First-principles data

PtFe2Mo [I-4m2]
functional: PBEsol
remark: doubtful
magnetization M: 0.75 μB/atom

Ti8MnWCo2 [C2/m], +3% shear strain between [100] and [010]
functional: PBEsol
theoretical bandgap: 0.00 eV

C12H4I4O2S4 [P-1]
functional: r2SCAN+D3(BJ)
longest center-to-vertex distance in the H coordination polyhedron: 1.080 Å

ordered PbS0.25Se0.75 [Cmmm]
functional: LDA
theoretical direct gap Eg,dir: 0.234 eV

WVS2Se2 [P-3m1]
functional: HSE03
magnetization M: 0.17 μB/atom

RhCs3F6 [C2/m], +2% uniaxial strain along [010], other dimensions held
functional: mBJ
theoretical bandgap: 3.85 eV

C6H8Ga2O4 [P-1]
functional: DD-r2SCANH
theoretical direct gap Eg,dir: 5.856 eV

Mo2RhNi8 [C2/m]
functional: MACE-MPA-0 (machine-learned potential)
formation energy from the elements: -0.07 eV/atom

OsO2F4 [P61], +0.5% biaxial strain in the (0001) plane
functional: r2SCAN+D3(BJ)
lattice strain perpendicular to the (0001) planes: -0.157 %

Al2Ga3P4Sb [Cm]
functional: LAK
remark: doubtful
electron band mass: 0.42 m_0

MoSrO4 [I4/mcm]
functional: PBEsol
formation energy from the elements: -2.58 eV/atom
experimental value: MoSrO4 (I41/a): formation enthalpy -1549 kJ/mol (298 K, Kubaschewski's thermochemical tables)

hexagonal Gd2O3, +1.5% biaxial strain in the (10-10) plane
functional: DD-r2SCANH
magnetization M: 2.80 μB/atom

AlWMo4 [C2/m]
functional: EAM (force field)
cell volume per atom: 16.0 A^3/atom

Sb2AlP2As [I4/mmm]
functional: PBEsol
cell volume per atom: 20.4 A^3/atom

tetragonal WO3 [P4/ncc], +3.6% uniaxial strain along [100]
functional: PBEsol
cell volume per atom: 14.1 A^3/atom
experimental value: unstrained WO3 (P4/ncc): volume 13.74 Å³/atom (diffraction)

Al7NiRh2Pt4 [C2/m]
functional: PET-OMat-S (machine-learned potential)
min. optical phonon freq. at Γ (imag. as negative): 64.89 1/cm